Crystal & Symmetry & System & Functional & Remark & V/N [A^3/atom] & lab value \\
\hline
Zn4Hg4S7Se & P3m1, #156 & - & Stillinger-Weber (force field) & - & 22.8 & - \\
Mn4Li12SO11 & Amm2, #38 & - & r2SCAN+rVV10 & not the ground state & 10.5 & - \\
TiHf2C3 & P2/m, #10 & -1.2% biaxial strain in the (001) plane & PBEsol & - & 11.3 & - \\
Se & Pmma & +0.75% biaxial strain in the (010) plane & PBEsol & - & 22.3 & unstrained Se (P21/c): volume = 30.28 Å³/atom (diffraction) \\
Al3PSb2 & P3m1 & - & PBEsol & - & 26.1 & - \\
HgZnTe2 & P-4m2 & - & PBEsol & - & 31.2 & - \\
Ge3C5 & P-43m & - & PET-OMat-S (machine-learned potential) & - & 10.3 & - \\
2H delafossite copper(I) aluminate & - & - & PBEsol & - & 9.9 & volume = 9.99 Å³/atom (diffraction) \\